Benchmark for CdCl2-type NiBr2

Cohesive energy
- calculated, DFT-r2SCAN: 3.14 eV/atom
- calculated, r2SCAN+rVV10: 3.3 eV/atom
- lab: 2.97 eV per atom
- lab: 2.96 eV per atom (heats of formation)

Volume
- calculated, r2SCAN+rVV10: 25.37 Å³/atom
- calculated, DFT-r2SCAN: 24.71 Å³/atom
- lab: 24.21 Å³/atom (diffraction)

Density
- calculated, r2SCAN+rVV10: 4.77 g/cm³
- calculated, DFT-r2SCAN: 4.89 g/cm³
- lab: 5.098 g/cm³ (trigonal)
- lab: 5.1 g/cm³

Formation energy
- calculated, r2SCAN+rVV10: -0.675 eV/atom
- calculated, DFT-r2SCAN: -0.706 eV/atom
- lab: -211.9 kJ/mol, or -0.7321 eV/atom (formation enthalpy, 298.15 K)

Band gap
- calculated, DFT-r2SCAN: 1.86 eV
- lab: 3.5 eV (single crystal, 100 K, photoconductivity)